With SOGGA, we obtain for trigonal Ca₃N₂ (space group P3̄m1, trigonal) (remark: without LO-TO splitting) an ω_max(Γ) of 408 1/cm.

Calculations on tetragonal Ta₂Si (space group I4/mcm, tetragonal) (ε_biax = -3% in the (001) plane) with HSE (remark: without LO-TO splitting) yield an ω_max(Γ) of 455 1/cm.

Calculations on orthorhombic Be₂CdS₂Se (space group Imm2, orthorhombic) (uniaxial strain ε = -0.8% along [100]) with GGA-PBEsol (remark: without LO-TO splitting) yield an ω_max(Γ) of 563 1/cm.

Calculations on tetragonal PdTiZr (space group P4/nmm, tetragonal) (ε_biax = -0.8% in the (001) plane) with HSE (remark: without LO-TO splitting) yield an ω_max(Γ) of 304 1/cm.

Calculations on Si13C (space group I-4m2) with GGA-PBEsol (remark: without LO-TO splitting) yield an ω_max(Γ) of 542 1/cm.

Calculations on L12 Rh₃V (uniaxial strain ε = -1.2% along [001]) with HSE (remark: without LO-TO splitting) yield an ω_max(Γ) of 254 1/cm.

Calculations on CdTiO3 (space group R3c) (on the lattice of MgTiO3) with r²SCAN+D3(BJ) (remark: without LO-TO splitting) yield an ω_max(Γ) of 918 1/cm. Experimentally, unstrained CdTiO3 (R-3) has a highest zone-centre phonon of 694 cm⁻¹ (powder, Raman spectroscopy).

With MACE-MPA-0 (machine-learned potential), we obtain for LiYAuTl (space group F-43m) (remark: without LO-TO splitting) an ω_max(Γ) of 300 1/cm.

With GGA-PBEsol, we obtain for orthorhombic Sn₃Si₂ (space group Imm2, orthorhombic) (remark: without LO-TO splitting) an ω_max(Γ) of 376 1/cm.

Calculations on Ga2AlP3 (space group I-4m2) with GGA-PBEsol (remark: without LO-TO splitting) yield an ω_max(Γ) of 445 1/cm.

With r²SCAN, we obtain for tetragonal IrZr₂ (space group I4/mcm, tetragonal) (remark: without LO-TO splitting) an ω_max(Γ) of 202 1/cm.

Calculations on tetragonal CuK₄RbO₂Te (space group P4/mmm, tetragonal) with r²SCAN+D4 (remark: without LO-TO splitting) yield an ω_max(Γ) of 636 1/cm.

Calculations on SrTl (space group Pm-3m) with PET-OMAD-S (machine-learned potential) (remark: without LO-TO splitting) yield an ω_max(Γ) of 90 1/cm.

With rev-vdW-DF2, we obtain for r-BN (space group R3m, rhombohedral) (remark: without LO-TO splitting) an ω_max(Γ) of 1341 1/cm. Measurements on BN (R3m) find a highest zone-centre phonon of 1366 cm⁻¹ (rhombohedral, ABC stacking, powder, Raman spectroscopy).

Calculations on tetragonal AlB₃N₄ (space group P4̄m2, tetragonal) with GGA-PBEsol (remark: without LO-TO splitting) yield an ω_max(Γ) of 1160 1/cm.

Calculations on triclinic Ga₂CaS₃Se (space group P1, triclinic) with GGA-PBEsol (remark: without LO-TO splitting) yield an ω_max(Γ) of 370 1/cm.

Calculations on orthorhombic Au₂GeTe₃ (space group Cmc2₁, orthorhombic) with rVV10 (remark: doubtful: the cells may differ in a second way, such as a distortion that only some of them made, so their differences needn't come from the stated change; without LO-TO splitting) yield an ω_max(Γ) of 192 1/cm.

Calculations on tetragonal AlInCu₂Pt₂Ti₂ (space group P4̄m2, tetragonal) with GGA-PBEsol (remark: without LO-TO splitting) yield an ω_max(Γ) of 311 1/cm.

With r²SCAN+rVV10, we obtain for trigonal ZrTiSeTe₃ (space group P3m1, trigonal) (remark: without LO-TO splitting) an ω_max(Γ) of 269 1/cm.

With r²SCAN, we obtain for tetragonal LuAsO₄ (space group I4₁/a, tetragonal) (remark: without LO-TO splitting) an ω_max(Γ) of 824 1/cm. In the lab, LuAsO4 (I41/amd) shows a highest zone-centre phonon of 905 cm⁻¹ (polarised Raman).

With r²SCAN+D4, we obtain for trigonal Ca₂SF₂ (space group P3̄m1, trigonal) (sheared by +4.5% between the [0001] and [11̄00] axes) (remark: without LO-TO splitting) an ω_max(Γ) of 338 1/cm.

With BEEF-vdW, we obtain for trigonal In₃Ni₂ (space group P3̄m1, trigonal) (remark: without LO-TO splitting) an ω_max(Γ) of 191 1/cm.

Calculations on HgIn4As4S (space group R3m) with SevenNet-0+D3(BJ) (machine-learned potential) (remark: without LO-TO splitting) yield an ω_max(Γ) of 302 1/cm.

With GGA-PBEsol, we obtain for trigonal AlLiSe₂ (space group P3̄m1, trigonal) (remark: without LO-TO splitting) an ω_max(Γ) of 425 1/cm.